formula & symmetry & case & functional & remark & result & experimental value \\
\hline
copper indium diselenide (CuInSe2) & P-4m2 & - & DFT-r2SCAN & - & volume per atom 24.6 A^3/atom & CuInSe2 (I-42d): volume = 24.30 Å³/atom (293 K, diffraction) \\
Mg2Sr3 & P4/mbm & Sr-site K (14-fold site), 1 out of 24 & DFT-HSE06 & - & density of states N(E) averaged over approximately EF ± 0.4 eV 0.867 states/eV per atom & - \\
4Ha-tantalum diselenide & - & Ta-site Pt (site 1 of 3), 1 out of 16 & HSE06+D3(BJ) & doubtful: the cells may differ in a second way, such as a distortion that only some of them made, so their differences needn't come from the stated change & density of states N(E) averaged over approximately EF ± 0.4 eV 0.347 states/eV per atom & - \\
MgH2OCl2 & Pnma & - & DFT-PBEsol & - & E_form -1.56 eV/atom & formation enthalpy = -231.15 kcal/mol \\
ordered Sc2S0.5Te2.5 & C2/m & (010)-oriented surface, 7.8 Å thick film & DFT-HSE06 & - & calculated bandgap energy 0.80 eV & - \\
In5Rb6GeAs6 & C2/m & near configuration & DFT-HSE06 & doubtful: it includes the strain energy of another functional's geometry & E_int of the pair (< 0 for attraction) -0.407 eV & - \\
WLiNa3O5 & P-1 & (100)-oriented surface, 10.4 Å thick film & N12-SX & - & calculated minimum direct energy gap 3.365 eV & - \\
La2Au4AgGe3 & P-4m2 & neutral Ge-on-Au antisite (site 2 of 3), 30-atom cell & r2SCAN-L & - & density of states N(E) averaged over approximately EF ± 0.4 eV 0.404 states/eV per atom & - \\